SiBCNH3Cl5 (P21/m): calculated and measured properties

Volume. Calculations give 17.59 Å³/atom with rVV10, 16.25 Å³/atom with LDA, 19.31 Å³/atom with r2SCAN, 17.59 Å³/atom with r2SCAN+rVV10, 17.88 Å³/atom with r2SCAN+D3(BJ) and 18.82 Å³/atom with MACE-MPA-0+D3(BJ) (machine-learned potential). Measurements give 18.13 Å³/atom (100 K, diffraction).